Calculated properties

rVV10 run on ordered ZnTe₀.₂₅S₀.₇₅ [Pm] finished: frequency of the lowest Γ-point optical mode (negative values denote imaginary frequencies) = 34.84 cm^-1
r2SCAN meta-GGA run on MgPt2Al [P4/mmm], on the lattice of MgAu2Al finished: DOS within ~0.2 eV of EF = 0.437 states/eV per atom, mean magnitude of the group velocity on the Fermi surface = 7.342 10⁵ m/s
r2SCAN+rVV10 run on W₂Mo₂Se₅Te₃ [P3m1] finished: electron band mass = 0.78 m_e
HSE06 hybrid DFT run on Sb₂Te₂O₇ [C2/m] finished: calculated band gap = 3.61 eV
optB88-vdW run on BaCaNb2B8 [Immm] (remark: doubtful: it includes the strain energy of another functional's geometry) finished: energy relative to the composition-weighted average of CaNbB₄ and BaNbB₄ in their P6/mmm forms = 44.80 meV atom⁻¹
SOGGA run on CoPd₃ [P4/mmm], -1% isotropic strain within the (001) plane (remark: without LO-TO splitting) finished: ω_max(Γ) = 260 cm^-1
GFN1-xTB (tight binding) run on ordered Si₀.₅Ge₁.₅C₃ [Cm] finished: V/N = 11.0 Å³/atom
DFT (PBEsol) run on NbSi₃CGe₃ [R3m] finished: bulk modulus B0 = 100 GPa
MACE-MPA-0+D3(BJ) (machine-learned potential) run on NaTaOCl₄ [C2] finished: bulk modulus B0 = 24 GPa
DFT-LDA run on In₃GaSe₃S [R3m] finished: V/N = 26.3 Å³/atom
r2SCAN meta-GGA run on InNiSb [F4̄3m] finished: a-axis lattice constant = 6.223 Å, theoretical density = 8.139 g/cm3, mean nearest-neighbor separation = 2.695 Å
DFT (PBEsol) run on In₇Pb₂ [P3̄1m] finished: frequency of the lowest Γ-point optical mode (negative values denote imaginary frequencies) = 28.74 cm^-1
HSE06 hybrid DFT run on YTl2InCl6 [R3] (remark: without LO-TO splitting) finished: ω_max(Γ) = 256 cm^-1
WC run on ScRhNiGa [F4̄3m] finished: DOS within ~0.2 eV of EF = 0.748 states/eV per atom, mean magnitude of the group velocity on the Fermi surface = 3.847 10⁵ m/s
AM05 run on Y2Ir3Zn [R-3m] finished: enthalpy of formation = -0.68 eV/atom
r2SCAN meta-GGA run on CaMgZn2Bi2N6 [P1] finished: maximum zone-centre phonon frequency ω_max of the modelled cell = 640.3 cm^-1, energy relative to the composition-weighted average of CaMg₃Bi₂N₆ and CaZn₃Bi₂N₆ in their P1 forms = -1.722 meV atom⁻¹
r2SCAN meta-GGA run on MgHgZnS₃ [Imm2] finished: enthalpy of formation = -0.95 eV/atom
rev-vdW-DF2 run on S [Cmcm] (remark: without LO-TO splitting) finished: ω_max(Γ) = 703 cm^-1 [measured: S (Fddd): highest zone-centre phonon = 476.8 cm⁻¹ (vibrational spectroscopy below 20 K)]
PET-OMat-S (machine-learned potential) run on Ti₃Mg₂ [R3̄m] finished: frequency of the lowest Γ-point optical mode (negative values denote imaginary frequencies) = 143.9 cm^-1
r2SCAN meta-GGA run on K₂ZnGeCl₆ [R3] finished: frequency of the lowest Γ-point optical mode (negative values denote imaginary frequencies) = 32.53 cm^-1, orientationally averaged electronic relative permittivity εr,∞ = 2.548, n_avg (long-wavelength limit, mean over directions) = 1.596, refractive index difference ne − no = -0.071
HSE06 hybrid DFT run on Mg₃BN₃ [P6₃/m] (remark: doubtful: it includes the strain energy of another functional's geometry) finished: E − E(P4/mmm) = -39.95 meV atom⁻¹
PET-OMAD-S (machine-learned potential) run on Ba₂AgAuO₄ [C2/m], sheared by +2.25% between the [100] and [001] axes finished: E_strain = 0.950 meV atom⁻¹, shearing stress (τ) = 0.807 GPa
r2SCAN meta-GGA run on PbGe3Sn2S2Se4 [Amm2] finished: calculated band gap = 0.40 eV
r2SCAN meta-GGA run on ordered InP₀.₅As₀.₅ [P3m1], -2.4% isotropic strain within the (0001) plane (remark: without LO-TO splitting) finished: ω_max(Γ) = 336 cm^-1
BLYP run on Ta₂CrTiMn₂ [C2/m] finished: DOS within ~0.2 eV of EF = 0.986 states/eV per atom, near-EF spin polarization = 26.99 %, highest spin magnetic moment among all atomic sites = 1.003 μB
PET-OMAD-S (machine-learned potential) run on Li₄SrBi₂ [R3̄m] (remark: doubtful) finished: direction-averaged lattice contribution to the thermal conductivity at 300 K = 1.819 W m-1 K-1, κL (⊥ c, 300 K) = 2.010 W m-1 K-1, lattice contribution to the c-axis thermal conductivity at 300 K = 1.437 W m-1 K-1, Tr(κL)/3 at 300 K with zero isotopic mass variance = 1.822 W m-1 K-1
HSE06 hybrid DFT run on Y₂PtAu [P4/mmm], constrained to the Ca₂PtAu lattice (remark: doubtful) finished: DOS within ~0.2 eV of EF = 0.499 states/eV per atom, mean magnitude of the group velocity on the Fermi surface = 7.497 10⁵ m/s
DFT (PBEsol) run on ordered Ge₀.₅Si₀.₅O₂ [Cmmm], sheared by +4.5% between the [001] and [100] axes finished: E_strain = 11.55 meV atom⁻¹, shearing stress (τ) = 9.534 GPa
PET-MAD-S 1.6 (machine-learned potential) run on MgZn₂AsClI₂ [Pm] finished: V/N = 29.9 Å³/atom
HISS run on Be₅Ti [P6/mmm], constrained to the Be₅Hf lattice finished: DOS within ~0.2 eV of EF = 0.238 states/eV per atom
MS-PBEl run on TaW₂Ga [P4/mmm] finished: DOS within ~0.2 eV of EF = 0.684 states/eV per atom, mean magnitude of the group velocity on the Fermi surface = 3.662 10⁵ m/s
TASK run on orthorhombic Ga2Se3 [Imm2] finished: calculated minimum direct band gap = 1.969 eV [measured: Ga2Se3 (α, sphalerite, F-43m): smallest direct gap = 2.1 eV]